In2Ga3NAs4 in No. 160
functional: SevenNet-l3i5+D3(BJ) (machine-learned potential)
remark: without LO-TO splitting
top zone-centre optical mode: 457 cm-1

Al3As2Sb in I-4m2
functional: MACE-MPA-0 (machine-learned potential)
remark: without LO-TO splitting
top zone-centre optical mode: 326 cm-1

wurtzite AlP, -3.6% biaxial strain in the (11-20) plane, other dimensions held
functional: DFT (LDA)
remark: without LO-TO splitting
top zone-centre optical mode: 482 cm-1

SiGe in Ama2, +1% uniaxial strain along [010]
functional: Tersoff (force field)
remark: without LO-TO splitting
top zone-centre optical mode: 494 cm-1
measured: Si0.5Ge0.5 (diamond-type random alloy, Fd-3m): highest zone-centre phonon = 490 cm⁻¹ (film, 300 K, Raman scattering)

CoNi2TeO6 in No. 146
functional: MACE-MPA-0 (machine-learned potential)
remark: without LO-TO splitting
top zone-centre optical mode: 655 cm-1

ScGa2N3 in P3m1, on the lattice of ScIn2N3
functional: PET-OMAD-S (machine-learned potential)
remark: without LO-TO splitting
top zone-centre optical mode: 533 cm-1

B2NAs in No. 187
functional: DFT (LDA)
remark: without LO-TO splitting
top zone-centre optical mode: 1229 cm-1

Zn2Hg4S3Te3 in No. 156
functional: Stillinger-Weber (force field)
remark: without LO-TO splitting
top zone-centre optical mode: 431 cm-1

MoSSe, two-dimensional structure
functional: DFT-PBEsol
remark: without LO-TO splitting
top zone-centre optical mode: 439 cm-1

C in No. 227, -2% biaxial strain in the (001) plane
functional: PBE+D3(BJ)
remark: without LO-TO splitting
top zone-centre optical mode: 1357 cm-1
measured: unstrained C (diamond, Fd-3m): highest zone-centre phonon = 1332 cm⁻¹ (single crystal, T2g, Raman)

V4Co7Ge6 in No. 229
functional: MACE-MPA-0 (machine-learned potential)
remark: without LO-TO splitting
top zone-centre optical mode: 289 cm-1

HfZrO4 in P-4m2
functional: vdW-DF
remark: without LO-TO splitting
top zone-centre optical mode: 633 cm-1

Ga4TeSeS2 in No. 156, +1% biaxial strain in the (0001) plane
functional: rVV10
remark: without LO-TO splitting
top zone-centre optical mode: 296 cm-1

MgZn3O4 in No. 25
functional: DFT-PBE
remark: without LO-TO splitting
top zone-centre optical mode: 533 cm-1

CsSbP2O8 in P-3, +1.6% uniaxial strain along [0001], other dimensions held
functional: DFT-PBEsol
remark: without LO-TO splitting
top zone-centre optical mode: 1217 cm-1

SrAl2HfO6 in I-42m
functional: DFT-r2SCAN
remark: without LO-TO splitting
top zone-centre optical mode: 772 cm-1

ScPb2BiO6 in No. 225
functional: SevenNet-0 (machine-learned potential)
remark: without LO-TO splitting
top zone-centre optical mode: 772 cm-1

delafossite CuInO2 in No. 166
functional: DFT-PBEsol
remark: without LO-TO splitting
top zone-centre optical mode: 656 cm-1
measured: highest zone-centre phonon = 678 cm⁻¹ (3-layer polytype, powder, Raman)

K2NaCl3 in No. 164, +2.4% biaxial strain in the (0001) plane
functional: DFT-PBE
remark: without LO-TO splitting
top zone-centre optical mode: 188 cm-1

Cu2InGaO4 in P-3m1, +0.8% biaxial strain in the (10-10) plane
functional: PET-OMat-S (machine-learned potential)
remark: without LO-TO splitting
top zone-centre optical mode: 673 cm-1

TiO2 in No. 154, on the lattice of GeO2
functional: DFT-PBEsol
remark: without LO-TO splitting
top zone-centre optical mode: 890 cm-1
measured: unstrained TiO2 (rutile, P42/mnm): highest zone-centre phonon = 826 cm⁻¹ (single crystal, B2g mode)

TiRe3S4Te4 in No. 160
functional: PET-MAD-S 1.6 (machine-learned potential)
remark: without LO-TO splitting
top zone-centre optical mode: 407 cm-1

LaSc in No. 123, +2% biaxial strain in the (001) plane, other dimensions held
functional: optB88-vdW
remark: without LO-TO splitting
top zone-centre optical mode: 146 cm-1

LaSc2SbO6 in R32
functional: SevenNet-0 (machine-learned potential)
remark: without LO-TO splitting
top zone-centre optical mode: 647 cm-1